Computed values

Calculations on K1 Na3 P20 Pd10 in P-1, #2 with r2SCAN, with faces that a learned potential relaxed and DFT didn't yield an E<sub>form</sub> of a 5 nm particle from MLFF-relaxed slabs not re-relaxed in DFT of -0.300 eV per atom. With HSE06, we obtain for TiNb2MoO10 in P21/m a calculated lowest direct bandgap of 3.84 eV. Calculations on Tl2MoO6 in C2/c with r2SCAN yield a magnetic moment of 0.0 μB/atom. Calculations on B1 In1 Pd8 in P-31m, #162 with r2SCAN yield a magnetic moment of 0.0 μB/atom. Measurements on LiNH2 (I-4) find a volume of 8.13 Å³/atom (diffraction). Calculations on lithium amide in P-42<sub>1</sub>m, #113 with vdW-DF3-opt2 yield a V/N of 7 Å^3/atom. With an estimate of Ce³⁺'s light (r2SCAN+U ΔSCF and a learned potential's force constants), we obtain for Cl4 I2 La1 Y1 in R32, #155 an estimated Ce³⁺ Stokes shift of 0.11 eV and an estimated PL linewidth of each Ce(III) doublet component at T = 300 K of 125 meV. Calculations on the (20-21) surface of D019 WIr3 in P63/mmc with r2SCAN yield a work function φ of 5.2 eV. With r2SCAN, we obtain for Al1 F4 S1 Sc1 in P4/mmm, #123 a formation energy of -3.5 eV per atom. Calculations on C4 Rb1 Se8 Ta8 in P3m1, #156 with r2SCAN yield a magnetic moment of 0.0 μB/atom. With r2SCANh, we obtain for B8 Be1 Cu16 Ga6 S32 Zr1 in P-4, #81 a V/N of 16 Å^3/atom. Calculations on La1 Ni1 Sn3 in Cmmm, #65 with r2SCAN yield a modulus of rigidity of 47 GPa and an elastic modulus of 118 GPa. Experimentally, Ti3O5 (C2/m) has a volume of 10.93 Å³/atom (diffraction). Calculations on trititanium pentoxide in C2/m, #12 with HSE06 yield a V/N of 11 Å^3/atom. Calculations on RbAlSe2 in C2/c with r2SCAN+rVV10 yield a density of 3.65 g/cm^3, an energy relative to the most stable decomposition products of 21 meV per atom and a cohesive energy per atom of 3.83 eV per atom. Calculations on a (11-3)-oriented surface of Ag3 Au6 Zn1 in P2<sub>1</sub>/m, #11 with r2SCAN yield a work function φ of 4.8 eV. With r2SCAN, we obtain for F1 H14 Mg3 Rb9 in I4/mcm, #140 a magnetic moment of 0.0 μB/atom. In experiments on Bi1 K1 Mg1 (P4/nmm), the band gap is 0.02 eV (single crystal, 5.2 K, scanning tunnelling spectroscopy). Calculations on Bi1 K1 Mg1 in P6<sub>3</sub>/mmc, #194 with HSE06 yield a calculated VBM–CBM gap of 0.7 eV. Calculations on Ag1 Hg2 Zr5 in I4/mcm, #140 with r2SCAN yield a V/N of 22 Å^3/atom. With a search for surface states (r2SCAN), we obtain for Al4 O12 Si3 in I222, #23 a calculated energy range of the band gap covered by surface states of 0.90 eV, a calculated intrusion of filled surface bands into the bulk gap of 0.33 eV and a calculated extension of empty surface states into the gap from the conduction band edge of 0.56 eV. With r2SCAN+rVV10, we obtain for Lu3 Rh1 S6 in Fdd2, #43 a V/N of 22 Å^3/atom. Calculations on Al2 Ca4 Ga4 O14 in Cm, #8 with QSGW with the vertex yield a fundamental gap from vertex-corrected quasiparticle self-consistent GW of 7.37 eV and a minimum vertical gap E<sub>g</sub>,dir at the vertex-corrected QSGW level of 7.45 eV. With HSE06+D3, we obtain for Cd5Zn(OH)S5Cl in P21/m a V/N of 21 Å^3/atom. Calculations on Bi1 Na1 Ta4 in P4/nmm, #129 with r2SCAN yield a density of 12.12 g/cm^3, a cohesive energy per atom of 5.89 eV per atom and an electronic DOS g(E<sub>F</sub>) of 0.69 per eV per atom. With r2SCAN, we obtain for Nb1 Si1 in Pnma, #62 a modulus of rigidity of 103 GPa and an elastic modulus of 262 GPa. With r2SCAN+rVV10, we obtain for Cd1 S1 Se1 Zn1 in Pmc2<sub>1</sub>, #26 a V/N of 24 Å^3/atom.